| Crystal | Symmetry | Case | Method | Volume [Å³/atom] | expt. |
|---|---|---|---|---|---|
| MoWTaN<sub>3</sub> | R3, No. 146 | - | PBEsol | 10.2 | - |
| Ga2SeS | R3m | - | SevenNet-l3i5+D3(BJ) (machine-learned potential) | 22.9 | - |
| Al<sub>2</sub>FeLa<sub>3</sub>O<sub>9</sub> | P4/mmm, No. 123 | under uniaxial strain of -3% in the [001] direction | CHGNet 0.3.0 (machine-learned potential) | 11.3 | - |
| L10 FePd | P4/mmm | at 5 GPa | MEAM (force field) | 13.3 | - |
| Cu3SbS4 | I-43m | - | PBEsol | 16.6 | Cu3SbS4 (I-42m): volume 19.55 Å³/atom (diffraction) |
| IrVSi<sub>2</sub> | Pmc2<sub>1</sub>, No. 26 | - | PET-MAD-S 1.6 (machine-learned potential) | 13.3 | - |
| Pb<sub>5</sub>C<sub>4</sub>Ge | Imm2, No. 44 | - | LDA | 19.1 | - |
| MnSnO3 | R3c | -1.5% biaxial strain in the (0001) plane | PET-OMat-S (machine-learned potential) | 12.1 | unstrained MnSnO3 (R-3): volume 12.02 Å³/atom (diffraction) |
| Zn<sub>2</sub>SrSb<sub>2</sub> | P-3m1, No. 164 | - | RPBE+SOC | 29.0 | volume 27.06 Å³/atom (diffraction) |
| ε-dititanium nitride | - | biaxial ε<sub>∥</sub> = +0.5%, (001) plane | PBE | 12.5 | unstrained Ti2N (P42/mnm): volume 12.37 Å³/atom (diffraction) |
| B2 OsZr | - | - | PBEsol | 17.1 | volume 17.37 Å³/atom (diffraction) |
| Al<sub>2</sub>Ta<sub>5</sub>C<sub>3</sub> | R-3m, No. 166 | - | PBE | 13.8 | - |
| platinum silicide (PtSi) | P2<sub>1</sub>3, No. 198 | - | PBEsol | 14.7 | PtSi (Pnma): volume 14.79 Å³/atom (diffraction) |
| scandium tantalate (ScTaO<sub>4</sub>) | I-4m2, No. 119 | under uniaxial strain of -1.5% in the [100] direction | AM05 | 13.1 | - |
| perovskite lanthanum lutetium oxide | - | - | PBEsol | 14.4 | - |
| Nb<sub>2</sub>Zr<sub>3</sub>C<sub>5</sub> | I4/mmm, No. 139 | - | PBE | 12.3 | - |